Simulation summary

| compound | symmetry | case | method | remark | result | observed |
|---|---|---|---|---|---|---|
| InSe | Pnnm | - | HSE06 hybrid DFT | - | calculated smallest direct gap 2.009 eV | InSe (rhombohedral, R3m): smallest direct gap = 1.35 eV |
| rhombohedral Sn2PtSe6 | No. 148 | - | r2SCAN+D3(BJ) | without LO-TO splitting | highest zone-center phonon 239 cm⁻¹ | - |
| orthorhombic AuCd3Ba2Ge4 | No. 21 | - | PET-MAD-S 1.6 (machine-learned potential) | - | formation energy -0.46 eV per atom | - |
| tetragonal Mg3BN3 | No. 123 | +2.4% uniaxial deformation along [110] | MS1 | - | volume 10.8 Å³ per atom | unstrained Mg3BN3 (P63/mmc): volume = 12.46 Å³/atom (diffraction) |
| monoclinic ordered InSBr0.5I0.5 | No. 8 | - | rVV10 | - | lowest optical phonon at the zone centre (negative if imaginary) 27.71 cm⁻¹ | - |
| Nb2VC3 | P-3m1 | - | DFT (PBEsol) | - | density of states within about 0.2 eV of the Fermi level 0.417 states/eV per atom; shear modulus (Hill average) 208.9 GPa; Young's modulus (Hill average) 514.1 GPa; elastic constant C11 585.7 GPa; elastic constant C12 162.2 GPa; elastic constant C13 208.1 GPa | - |
| Al2Se2Te | I41md | - | PET-OMAD-S (machine-learned potential) | - | bulk modulus 24 GPa | - |
| rhombohedral ordered Sn0.4Si0.4Ge0.2 | No. 160 | -1.6% uniaxial deformation along [0001] | optB88-vdW | - | density of states within about 0.2 eV of the Fermi level 0.036 states/eV per atom; energy relative to the unstrained cell 2.452 meV/atom; uniaxial stress, positive in tension -1.799 GPa | - |
| cubic InMgSrRb | No. 216 | - | PET-OMat-S (machine-learned potential) | - | shear modulus (Hill average) 4.44 GPa; Young's modulus (Hill average) 12.08 GPa; elastic constant C11 14.97 GPa; elastic constant C12 14.15 GPa; elastic constant C44 12.90 GPa; Poisson's ratio (Hill average) 0.360 | - |
| BeMg2O3 | Imm2 | - | r2SCAN meta-GGA | without LO-TO splitting | highest zone-center phonon 732 cm⁻¹ | - |
| tetragonal AgZrHf2 | No. 123 | - | DFT (PBEsol) | - | resistivity times mean free path, ρλ (mean over directions) 16.90 10⁻¹⁶ Ω m²; resistivity times mean free path, ρλ (in the basal plane) 14.68 10⁻¹⁶ Ω m²; resistivity times mean free path, ρλ (along c) 24.22 10⁻¹⁶ Ω m²; Poisson's ratio (Hill average) 0.309; longitudinal speed of sound in a polycrystal 4.046 km/s; transverse speed of sound in a polycrystal 2.127 km/s | - |
| Zr2SSe2Te | Cm | -1% uniaxial strain along [010] | r2SCAN+D3(BJ)-ATM | - | volume 26.7 Å³ per atom | - |
| tetragonal Zn3AuPd2 | No. 123 | under 2.5 GPa pressure | AM05 | - | density of states within about 0.2 eV of the Fermi level 0.290 states/eV per atom | - |
| tetragonal NiCoLaB2 | No. 119 | - | HSE06 hybrid DFT | - | volume 13.0 Å³ per atom | - |
| tetragonal ordered Hf0.5Ti0.5GeO4 | No. 82 | - | r2SCAN+D3(BJ)-ATM | - | static dielectric constant 22.4 | - |
| orthorhombic PdFeMn2 | No. 25 | under 4 GPa pressure | r2SCAN meta-GGA | doubtful: the cells may be in different spin or electronic states, so their differences needn't come from the stated change | lowest optical phonon at the zone centre (negative if imaginary) 86.35 cm⁻¹ | - |
| Hf2Zr2CN3 | P-3m1 | - | DFT (PBEsol) | - | volume 11.8 Å³ per atom | - |
| tetragonal ordered Sc0.5Ga0.5N | No. 129 | lattice parameters set to ScInN2 values | DFT (PBEsol) | doubtful: a control may not isolate what it is meant to, or may not be quite as described | calculated band gap 0.61 eV | - |
| monoclinic AlB3SbAs3 | No. 6 | - | r2SCAN meta-GGA | - | volume 17.0 Å³ per atom | - |
| orthorhombic WSi2C3 | No. 44 | +1.5% [001] uniaxial strain, lateral dimensions fixed | WC | - | density of states within about 0.2 eV of the Fermi level 0.444 states/eV per atom | - |
| triclinic ordered ZnSnBiP0.5As0.5 | No. 1 | - | r2SCAN meta-GGA | - | transverse speed of sound in a polycrystal 2.072 km/s; elastic Debye temperature 224.1 K | - |
| tetragonal Au4Nb | No. 87 | -1.6% uniaxial deformation along [001] | PET-OMat-S (machine-learned potential) | - | volume 17.8 Å³ per atom | - |
| orthorhombic RhW3 | No. 71 | - | PET-OMat-S (machine-learned potential) | without LO-TO splitting | highest zone-center phonon 207 cm⁻¹ | - |
| zinc blende ZnTe | - | - | r2SCAN meta-GGA | - | static dielectric constant 10.5 | static permittivity = 9.7 (cubic, 298 K) |